DFT results

With r²SCANh, we obtain for calcite CaCO₃ a lattice parameter a of 4.993 Å and a c of 16.964 Å. As measured, CaCO3 (R-3c) has a = 4.989, c = 17.044 Å (calcite, powder, 300 K, energy-dispersive XRD).
With vdW-DF3-opt2, we obtain for CaB₆ in Pm-3m, #221 a C33 of 443 GPa, a C44 of 39.6 GPa and a C66 of 39.6 GPa.
Calculations on chalcopyrite GaCuSe₂ (on the r2SCAN structure) with GLLB-SC yield a calculated smallest direct gap of 1.04 eV. Measurements on it find a band gap of 1.68 eV (chalcopyrite, 300 K).
Calculations on NaBH₄ in P4₂/nmc, #137 with vdW-DF-cx yield a lattice parameter a of 4.323 Å and a c of 5.870 Å. When it is measured, a = 4.332 Å (low-temperature tetragonal, below 190 K, X-ray diffraction).
With B3LYP, we obtain for tetragonal BiOI in P4/nmm, #129 (remark: it relaxed far from the starting structure) a lattice parameter a of 4.047 Å and a c of 14.276 Å. Experiment gives it a = 3.985, c = 9.129 Å (PbFCl type).
Calculations on cubic double perovskite WZnBa₂O₆ (on the r2SCAN+rVV10 structure) with r²SCAN (remark: of the electrons alone, at long wavelengths) yield an index of refraction of 2.14 and a refractive index anisotropy (Δn) of 0.000.
With G0W0@PBE, we obtain for Sn₂ZnSr₂OS₆ in P-42₁m, #113 (on the r2SCAN structure) a calculated bandgap of 3.5 eV. Measurements on it find a band gap of 3.52 eV.
Calculations on β-ThSi₂ with HSE06+D3 yield a cell volume per atom of 19 Å3/atom. In experiments on ThSi2 (P6/mmm), the volume is 19.35 Å³/atom (diffraction).
Calculations on LuCd₄O₁₀B₃ in Cm, #8 with B3LYP yield a lattice parameter a of 7.997 Å, a b-axis lattice constant of 15.928 Å, a c of 3.491 Å and an angle between the a and c axes of 100.21 deg.
Calculations on barite-type PbSO₄ with r²SCAN0 yield an electronic part of the relative permittivity (ε_el) of 3.26.
Calculations on monoclinic WCaSr₂O₆ with HSEsol yield a cell volume per atom of 13 Å3/atom. As measured, WCaSr2O6 (P21/c) has a volume of 13.84 Å³/atom (293 K, diffraction).
With optB88-vdW, we obtain for Cu₂Sb in P4/nmm, #129 a ΔH_f of 0.1 eV atom⁻¹. In experiments on it, the formation enthalpy is -12 kJ/mol (thermochemical compilation).